Simulation summary

Experimentally, H3InO3 (Im-3) has a band gap of 5.17 eV. We ran HSE06@PBE on H3InO3 (P21/c) and found that its computed smallest direct gap is 4.691 eV.
We ran PBE on Ge3N8Zr3 (R3) and found that its lattice constant a is 10.09 Å, its lattice constant c is 6.556 Å, its density is 5.199 g/cm³, its mean distance to the nearest neighbour is 1.918 Å, its shortest distance from N to its first shell of neighbours is 1.856 Å and its longest distance from N to its first shell of neighbours is 2.094 Å.
We ran PET-OMAD-S+D3(BJ) (machine-learned potential) on Al4Te2SeS (P3m1) and found that its energy of formation is -0.43 eV/atom.
When unstrained Te (P3121) is measured, the volume is 33.94 Å³/atom (diffraction). We ran MS2 on trigonal Te (P3121) (+1.5% biaxial strain in the (10-10) plane) and found that its volume is 32.9 Å³/atom.
When ordered AlP0.5As0.5 (R3m) is calculated with PBEsol, the volume is 21.6 Å³/atom.
In experiments on unstrained H2Mg (alpha, rutile type, P42/mnm), the refractive index is 1.96 (at 589.3 nm, along c, optical measurement). We ran PBE on α-PbO2-type H2Mg (+2% (001) biaxial strain) and found that its lowest optical phonon at the zone centre (negative if imaginary) is 169.7 cm⁻¹, its mean electronic relative permittivity is 4.002 and its long-wavelength refractive index (mean over directions) is 2.001.
We ran r2SCAN on ordered Zr0.5Ti0.5N (C2/m) and found that its energy of formation is -1.93 eV/atom.
We ran r2SCAN on Ir2RhTa (P4/mmm) (constrained to the TaRhCo2 lattice) and found that its density of states within about 0.2 eV of the Fermi level is 0.283 states/eV per atom and its mean Fermi velocity is 7.932 10⁵ m/s.
Measurements on CSi (P63mc) find a volume of 10.36 Å³/atom (6-layer polytype, diffraction). We ran PBE+D3 on 6H-CSi and found that its volume is 10.4 Å³/atom.
When Mg0.5Zn0.5O (alloy, P63mc) is measured, the band gap is 4.5 eV (film). When ordered Mg0.5Zn0.5O (P3m1) (+3% (0001) biaxial strain) is calculated with PBEsol, the computed band gap is 1.68 eV.
Measurements on unstrained O2Ti (P42/mnm) find a volume of 10.41 Å³/atom (diffraction). We ran PBEsol on rutile O2Ti (P42/mnm) (-0.5% (001) biaxial strain) and found that its volume is 10.3 Å³/atom.
When YAsSe2Te2 (P-6m2) is calculated with PBE (remark: doubtful: it includes the strain energy of another functional's geometry), the energy of formation is -0.53 eV/atom.
We ran r2SCAN on O6RuSr2V (P-1) and found that its largest spin moment on one atom is 1.200 μB.
We ran PBE on ordered Mg0.8Hg0.2Te (Imm2) (remark: without LO-TO splitting) and found that its top optical phonon is 260 cm-1.
When As2Os (Pnnm) (constrained to the FeAs2 lattice) is calculated with r2SCAN, the shear modulus (Hill average) is 169.7 GPa, the Young's modulus (Hill average) is 432.1 GPa, the Poisson's ratio (Hill average) is 0.273, the longitudinal speed of sound in a polycrystal is 6.582 km/s and the transverse speed of sound in a polycrystal is 3.677 km/s.
We ran PET-OMAD-S (machine-learned potential) on ordered Mg0.5Cd0.5S (R-3m) (at p = 8 GPa) and found that its volume is 17.1 Å³/atom.
When WMoSe4 (P-6m2) (+1.5% biaxial strain in the (0001) plane) is calculated with GFN1-xTB (tight binding) (remark: without LO-TO splitting), the top optical phonon is 298 cm-1.
As measured, unstrained C (Fd-3m) has a smallest direct gap of 7.3 eV (ultraviolet reflectance with Kramers-Kronig analysis). When hexagonal diamond (C) (+0.8% (0001) biaxial strain) is calculated with PBE0@PBE, the computed smallest direct gap is 6.825 eV.
When FeNiPd (Imm2) is calculated with MACE-MPA-0 (machine-learned potential), the lowest optical phonon at the zone centre (negative if imaginary) is 139.7 cm⁻¹.
When AlBr2N2Nb (Pm) (+1% (100) biaxial strain) is calculated with MACE-MPA-0+D3(BJ) (machine-learned potential) (remark: doubtful: it relaxed to a cell whose proportions differ from the given one's by over 8%), the energy relative to the unstrained cell is 2.551 meV/atom and the mean in-plane stress, positive in tension is 2.105 GPa.
When Al2InSb3 (P3m1) is calculated with PBE, the shear modulus (Hill average) is 25.66 GPa, the Young's modulus (Hill average) is 64.78 GPa, the elastic constant C11 is 83.79 GPa, the elastic constant C12 is 28.33 GPa and the elastic constant C13 is 23.64 GPa.
We ran PBE on KNi2Se2 (I4/mmm) ((001)-plane biaxial strain: +2.4%, cell clamped out of plane) and found that its density of states within about 0.2 eV of the Fermi level is 1.253 states/eV per atom, its energy relative to the unstrained cell is 6.566 meV/atom and its mean in-plane stress, positive in tension is 1.922 GPa.
When Al2InN5Sc2 (R-3m) is calculated with PBE, the volume is 10.6 Å³/atom.
When Al4MoTi (F222) is calculated with PBE, the volume is 16.0 Å³/atom.
When C2HfSi (P63mc) is calculated with HSE06@PBE, the computed smallest direct gap is 1.805 eV.
When AgCuNiSn (Pmm2) is calculated with PET-OMat-S (machine-learned potential), the bulk modulus is 109 GPa.
When ordered Mg0.5Zn0.5Te (P3m1) (+2% (0001) biaxial strain) is calculated with PBE, the strain normal to the (0001) plane is -1.264 %.
We ran PET-MAD-S 1.6 (machine-learned potential) on O8Ru3W (Pmmm) and found that its volume is 10.7 Å³/atom.
When ordered Sr0.5Ca0.5 (R-3m) is calculated with PBE (remark: doubtful: it includes the strain energy of another functional's geometry), the energy relative to the Pmma structure is 9.39 meV/atom.
We ran PBE on Sr2TiSnO6 (Fm-3m) (on the lattice of Ba2TiSnO6) and found that its Poisson's ratio (Hill average) is 0.234, its longitudinal speed of sound in a polycrystal is 6.535 km/s, its transverse speed of sound in a polycrystal is 3.853 km/s and its elastic Debye temperature is 530.4 K.
When HfSnS4 (Cmmm) is calculated with r2SCAN, the density of states within about 0.2 eV of the Fermi level is 0.041 states/eV per atom.
When Be4TeO7 (F-43m) is measured, the volume is 9.06 Å³/atom (diffraction). We ran MACE-MPA-0 (machine-learned potential) on Be4TeO7 (F-43m) and found that its volume is 9.4 Å³/atom.